C2 Si1 W1 [P6$_3$mc]
functional: PET-OMat-S (machine-learned potential)
bulk elastic modulus: 218 GPa

Na1 O2 Sb1 [C2/c], (001)-oriented surface, film thickness 4.4 Å
functional: r²SCAN
average nearest-neighbour interatomic distance: 2.019 Å
distance between the top and bottom atomic planes of the slab: 2.356 Å
shortest interatomic distance: 1.893 Å

Bi2 Fe1 O6 Sc1 [R3], Ti at the Fe position ($\mathrm{Ti_{Fe}}$), on 1 of 4 sublattice sites
functional: PBE
lattice parameter a: 5.725 Å
c lattice constant: 14.39 Å
mean distance between the dopant and its 6 nearest neighbours: 2.018 Å
atomic volume change ΔΩ/Ω$_0$: 0.277 %

W2MoTaN4 [P3m1], (11-20) surface, 5.8 Å film
functional: SevenNet-0 (machine-learned potential)
surface energy γ: 1.4 J/m²

Al1 B1 Sb2 [R3m], neutral Cu interstitial ($\mathrm{Cu_{i}}$), 28-atom simulation cell, with respect to the elemental phases
functional: PBE
E$_f$: 1.3 eV

Al6 Nb1 Ta1 [C2/m], neutral vacancy on the Al sublattice ($\mathrm{V_{Al}}$) (next to 8 Al, 3 Nb and 1 Ta), 24-atom simulation cell, with respect to the elemental phases
functional: PET-OMat-S (machine-learned potential)
E$_f$: 2.2 eV

wurtzite AlN [P63mc], (10-10) surface, 10.8 Å film
functional: PBEsol+D3(BJ)
EA: 3.1 eV
expt.: AlN (P63mc): electron affinity 1.9 eV

Al4 Mg1 [R$\bar{3}$m]
functional: LDA
calculated VBM–CBM gap: 0.0 eV

Ta2NbSi6 [C222]
functional: WC
N(E) within ~0.2 eV of E$_F$: 0.364 states/eV per atom

Cu2 Nb1 Ti1 [P2/m], (100)-oriented surface, film thickness 9.6 Å
functional: PBEsol
surface energy γ: 2.4 J/m²

Sc2InN3 [Immm], (001) surface, 19.2 Å film
functional: LDA
EA: 3.7 eV

Pd1 Se1 Te1 [P3m1], Cl at the Se position ($\mathrm{Cl_{Se}}$), on 1 of 9 sublattice sites
functional: LDA
lattice parameter a: 3.873 Å
c lattice constant: 4.866 Å
mean distance between the dopant and its 3 nearest neighbours: 2.588 Å
atomic volume change ΔΩ/Ω$_0$: 0.446 %

O1 Pb1 [Pmn2$_1$], two-dimensional structure, 3-layer
functional: LDA
remark: doubtful: the k-points may have missed a band edge, or a crossing of bands
calculated VBM–CBM gap: 1.8 eV
expt.: O1 Pb1 (P4/nmm): band gap 1.94 eV (an indirect gap, at 300 K, by optical absorption, on a single crystal)

Sb1 Sc1 Se1 Te2, Hg at the Sb position ($\mathrm{Hg_{Sb}}$) in a sheet, on 1 of 7 sublattice sites
functional: PBEsol
calculated largest spacing between adjacent energy levels near the Fermi level: 0.544 eV
calculated ε(lowest unoccupied) − ε(highest occupied): 0.000 eV

Hg3Mg3Se5S [P31m]
functional: PBEsol
conduction-band effective mass: 0.05 m_e

O8 Si3 Sn1 [Cmmm], neutral vacancy on the O sublattice ($\mathrm{V_{O}}$) (next to 3 Si), cell size N$_{atoms}$ = 24
functional: PBE
average displacement of first-nearest-neighbor atoms away from the defect site: 0.010 Å
maximum atomic displacement in the host lattice: 0.155 Å

HfNbAlC [P-6m2], Zr substituting for Nb (site 1 of 2), 8.33% Zr
functional: PBE
N(E) within ~0.4 eV of E$_F$: 0.324 states/eV per atom

Mo1 Se4 W1 [Cm], two-dimensional structure, 2-layer
functional: LDA
remark: doubtful
EA: 4.1 eV

Fe2PtPdNi8 [Pm]
functional: revPBE
N(E) within ~0.4 eV of E$_F$: 1.044 states/eV per atom
spin polarization near the Fermi level: -59.09 %
maximum spin magnetic moment on a single atom: 3.042 μ_B

Se1 Zn1, (110)-oriented surface, film thickness 12.0 Å
functional: SevenNet-l3i5 (machine-learned potential)
surface energy γ: 0.4 J/m²
expt.: surface energy 0.6 J/m² ((110) face, fracture energy, fracture experiments)

N1 V2 [I4$_1$/amd]
functional: WC
remark: doubtful: it includes the strain energy of another functional's geometry
formation enthalpy: -1.0 eV atom⁻¹
expt.: N1 V2 (P-31m): formation enthalpy -264.5 kJ/mol (298 K)

Ag3 P1 S4 [Pmn2$_1$], (100)-oriented surface, film thickness 7.5 Å
functional: PBE
EA: 3.7 eV

P4 Tl1 Y3 Zn1 [P$\bar{4}$3m], neutral vacancy on the Y sublattice ($\mathrm{V_{Y}}$), cell size N$_{atoms}$ = 36
functional: PBE
remark: doubtful
net μ$_{spin}$ per cell: 0.902 μ_B

Mn2 O7 V2 [C2/m], neutral Mn self-interstitial ($\mathrm{Mn_{i}}$), cell size N$_{atoms}$ = 33
functional: r2SCAN+rVV10
net μ$_{spin}$ per cell: 37 μ_B
maximum spin magnetic moment on a single atom: 3.868 μ_B